Within r²SCAN+rVV10, C10H14O4Pt (space group P-1) is found to have an average volume per atom of 9.0 A^3/atom. As measured, it has a volume of 9.54 Å³/atom (200 K, diffraction).
NaBaTiBiO6 (space group F-43m, No. 216) (+1% biaxial strain in the (001) plane) was studied in SevenNet-0+D3(BJ) (machine-learned potential), where its average volume per atom equals 13.8 A^3/atom.
Ti2SiBiTe2 (space group P-4m2) was studied in HSE06+D3(BJ), where its average volume per atom equals 19.8 A^3/atom.
WRu2Al6 (space group Fmmm) was studied in PET-OMat-S (machine-learned potential), where its average volume per atom equals 14.6 A^3/atom.